compound & symmetry & system & theory & remark & result & expt. \\
\hline
Ni4Cu2Be3Si3 & P21 & - & r²SCAN & - & K$_0$ 187 GPa & - \\
trigonal Ga$_3$Mo$_4$Te$_{11}$ & P321 & - & r²SCAN+rVV10 & - & enthalpy of formation -0.33 eV per atom & - \\
triclinic Al$_4$Cd$_3$Se$_{12}$Zn$_4$ & P1 & - & r²SCAN & - & density ρ 4.71 g/cc; decomposition energy (negative if stable) 40 meV atom⁻¹; cohesive energy 3.19 eV per atom & - \\
rhombohedral KLuTe$_2$ & R-3m & - & HSE & - & cell volume per atom 34.7 Å3/atom & - \\
trigonal BeCu$_3$Mg$_3$ & P3m1 & - & GGA-PBEsol & - & cell volume per atom 14.5 Å3/atom & - \\
ZrGa2Al & I4/mmm & (112) surface & r²SCAN & - & vacuum work function 3.86 eV & - \\
triclinic Cd$_4$GdHg$_6$LiSe$_8$Te$_4$(1 1 0) surface & P1 & - & r²SCAN+rVV10 & - & surface energy 0.31 J m⁻² & - \\
triclinic N$_8$Na$_8$SrW$_2$Zn & P1 & - & HSE & - & enthalpy of formation -0.26 eV per atom & - \\
triclinic La$_6$Nb$_5$O$_{24}$Si & P-1 & - & r²SCAN & the magnetic order is undecided & magnetic moment 0.03 Bohr magnetons per atom & - \\
cubic Bi$_5$Lu$_3$O$_{12}$ & I-43m & element: O, temperature: 1200, vacancies: 2 & PET-MAD corrected by r²SCAN, by classical dynamics & from a line fitted to a curved Arrhenius plot & E$_a$ for O diffusion (2% O-site vacancies, DFT-corrected MLIP-MD) 1.09 eV & - \\
orthorhombic Ag$_2$SiO$_3$ (silver metasilicate) & P2$_1$2$_1$2$_1$ & - & r²SCAN & - & cell volume per atom 13.4 Å3/atom & volume = 13.35 Å³/atom (diffraction) \\
monoclinic Ge$_2$In$_8$Mg$_2$Na$_{12}$S$_{19}$Se$_5$ & Pm & - & r²SCAN & - & magnetic moment 0.00 Bohr magnetons per atom & - \\
cubic CSi$_7$ & P-43m & - & r²SCAN & - & magnetic moment 0.00 Bohr magnetons per atom & - \\
orthorhombic NiO$_6$WY & Pna2$_1$ & - & r²SCAN+U & - & magnetic moment 0.11 Bohr magnetons per atom & - \\
tetragonal Ba$_2$GaO$_2$Pt & P4/nmm & - & r²SCAN & - & density ρ 7.88 g/cc; decomposition energy (negative if stable) 21 meV atom⁻¹; cohesive energy 5.10 eV per atom; density of states at the Fermi energy 0.13 per eV per atom & - \\
monoclinic Ba$_2$FNO$_3$PRb & P2$_1$/c & - & HSE & - & computed band-gap energy 4.82 eV & - \\